Simulation summary

Within DFT (LDA), MnNiP in P-62m (+3% biaxial strain in the (0001) plane, other dimensions held) is found to have a net magnetization of 0.73 μ_B/atom.

Within DFT-r2SCAN, CaLaCrO4 in Cmcm is found to have a net magnetization of 0.00 μ_B/atom.

PdCoNi in P-6m2 was studied in DFT-PBE, where its net magnetization equals 0.97 μ_B/atom.

Within DFT-PBE, Co in Fm-3m is found to have a net magnetization of 1.65 μ_B/atom. In experiments on it, the saturation moment per atom is 1.7 μB (fcc, approximate value).

Within HSEsol, RbYCr2O6 in P4/mmm (-3.6% uniaxial strain along [100]) is found to have a net magnetization of 0.40 μ_B/atom.

Pt3Fe in Cmmm (+4.5% biaxial strain in the (001) plane) was studied in DFT-PBE, where its net magnetization equals 1.02 μ_B/atom. Experimentally, unstrained Fe0.25Pt0.75 (alloy, Fm-3m) has a saturation moment per atom of 0.94 μB (4.2 K, magnetization).

LiMnAs in P4/nmm (+2% uniaxial strain along [110]) was studied in DFT-r2SCAN, where its net magnetization equals 0.77 μ_B/atom.

Within DFT-PBEsol, Pb2ZrRuO6 in Fm-3m is found to have a net magnetization of 0.20 μ_B/atom.

CuCrSnS4 in Imma (+4.5% shear strain between [100] and [001]) was studied in DFT-PBEsol, where its net magnetization equals 0.00 μ_B/atom.

CuCrHfSe4 in P2/m (+1% uniaxial strain along [001]) was studied in DFT-HSE06, where its net magnetization equals 0.43 μ_B/atom.

Within DFT-PBE, VMnB4 in Pmmm (+2.4% biaxial strain in the (100) plane) is found to have a net magnetization of 0.29 μ_B/atom.

Within DFT-r2SCAN, Nb2MnCo3 in P63/mmc is found to have a net magnetization of 1.05 μ_B/atom.

Fe2PCl in P4mm (on the lattice of Mn2PCl) was studied in DFT (LDA), where its net magnetization equals 0.00 μ_B/atom.

Within DFT-PBEsol, MnCoPt3Ni3 in P4mm is found to have a net magnetization of 1.01 μ_B/atom.

V2Se5 in P2/m (at 3 GPa) was studied in DFT-r2SCAN, where its net magnetization equals 0.29 μ_B/atom.

Ti4Co5Ni in P4/mmm was studied in DFT (LDA) (remark: doubtful), where its net magnetization equals 0.07 μ_B/atom.